First-principles data

SCAN run on MgScB₄ in No. 47 finished: D(E) averaged from about 0.2 eV below to about 0.2 eV above EF = 0.181 states/eV per atom
DFT (PBE) run on ZrTi₃Si₃Ge in No. 6 finished: D(E) averaged from about 0.2 eV below to about 0.2 eV above EF = 0.315 states/eV per atom
GFN1-xTB (tight binding) run on SnSi₅C₆ in No. 5, +1.6% biaxial strain in the (100) plane finished: calculated E_gap = 1.93 eV
DFT (PBEsol) run on ZrCrN₂ in No. 166, at 6 GPa finished: lattice parameter a = 3.120 angstrom, lattice parameter c = 14.00 angstrom, density = 7.227 g/cm^3, ⟨dNN⟩ = 2.116 angstrom, mean distance d_avg of the 6 nearest atoms from the Cr site = 2.084 angstrom
DFT (PBEsol) run on zinc-blende SiGe finished: calculated E_gap = 0.47 eV [experiment: Si0.5Ge0.5 (alloy, amorphous): optical gap = 1.45 eV (film, hydrogenated a-Si,Ge:H, about 50 at.% Ge, glow discharge, Tauc plot)]
SevenNet-l3i5 (machine-learned potential) run on ThCN in C2/m, +1% biaxial strain in the (100) plane finished: V/N = 17.2 A^3/atom
GW (G₀W₀@PBE) run on hafnium germanate in No. 65 finished: calculated E_gap = 3.52 eV
MACE-MPA-0 (machine-learned potential) run on TaMoIr₃Co₃ in No. 38, +1.5% biaxial strain in the (010) plane finished: V/N = 13.8 A^3/atom
optB86b-vdW run on PbZn₂ in No. 194 finished: E_form = 0.08 eV per atom
DFT (PBEsol) run on alumotantite (aluminum tantalate), +0.8% biaxial strain in the (010) plane (remark: without LO-TO splitting) finished: highest-frequency Γ mode without LO–TO splitting = 840 cm⁻¹
PBE+D4 run on Ga2AlNAs2 in I-4m2 finished: lowest optical-branch frequency at the BZ center (negative for an imaginary mode) = 73.68 cm⁻¹
DFT-LDA run on InAlP2 in P-4m2, +1.6% biaxial strain in the (001) plane (remark: without LO-TO splitting) finished: highest-frequency Γ mode without LO–TO splitting = 411 cm⁻¹
DFT (PBEsol) run on cubic perovskite CsCdF3 in Pm-3m (remark: doubtful) finished: harmonic mean of the directional hole effective masses = 0.932 mₑ
DFT (PBEsol) run on NaCl-type strontium selenide, +1.2% uniaxial strain along [001] finished: V/N = 30.0 A^3/atom [experiment: unstrained SrSe (Fm-3m): volume = 30.23 Å³/atom (diffraction)]
DFT (PBEsol) run on NiSi2 in Fm-3m, at 16 GPa (remark: without LO-TO splitting) finished: highest-frequency Γ mode without LO–TO splitting = 384 cm⁻¹
DFT (PBEsol) run on CrTi₆C₄Al in No. 187, -0.5% biaxial strain in the (0001) plane finished: D(E) averaged from about 0.4 eV below to about 0.4 eV above EF = 0.457 states/eV per atom, near-EF spin polarization = 5.14 %, highest spin moment of any atom = 2.502 μB